Compound  Space group  System  Method  Remark  Result  lab value
Mn2MgO4  Cmc2_1, No. 36  -  PBE  -  atomic volume 10 Å^3/atom  Mn2MgO4 (I41/amd): volume 10.88 Å³/atom (diffraction)
Ni2CoMo2  I4mm, No. 107  -  r2SCAN  -  density of states N(E) averaged over approximately E_F ± 0.2 eV 0.810 states/eV per atom; degree of spin polarisation around E_F -39.31 %; largest atomic spin magnetic moment 1.540 μB  -
SnGe2SeTe2  Imm2, No. 44  +2.4% biaxial strain in the (001) plane  PBE  doubtful: the gap is so narrow that the bands may be crossed or inverted  theoretical lowest direct bandgap 0.029 eV  -
Ca2Ge  Pnma, No. 62  -  r2SCAN  -  theoretical lowest direct bandgap 0.597 eV  -
CoI2  P-3m1, No. 164  -  rev-vdW-DF2  -  atomic volume 27 Å^3/atom  -
Ga4NP3  P-4m2, No. 115  -  r2SCAN  -  CBM effective mass 0.14 m0  -
Ga4AsPSb2  Pm, No. 6  -  PET-MAD-S 1.6 (machine-learned potential)  without LO-TO splitting  highest Γ-point phonon frequency 340 1/cm  -
Ga3Y  Pm-3m, No. 221  -  LDA  without LO-TO splitting  highest Γ-point phonon frequency 218 1/cm  -
ordered Si0.5Ge0.5  Cm, No. 8  +0.8% uniaxial strain along [010]  PBE  -  atomic volume 22 Å^3/atom  -
PdCo3  C2/m, No. 12  +1.5% biaxial strain in the (001) plane, other dimensions held  PBEsol  -  mean nearest-neighbor separation 2.454 angstrom; minimum first-shell distance around Co 2.409 angstrom; maximum distance from Co to its first-shell neighbors 2.768 angstrom  -
WZrO5  Pm, No. 6  +2% biaxial strain in the (001) plane  PBEsol  -  atomic volume 14 Å^3/atom  -
In2AuAg5  C222, No. 21  +1.6% uniaxial strain along [010]  LDA  -  uniaxial stress σ (positive in tension) 1.280 GPa  -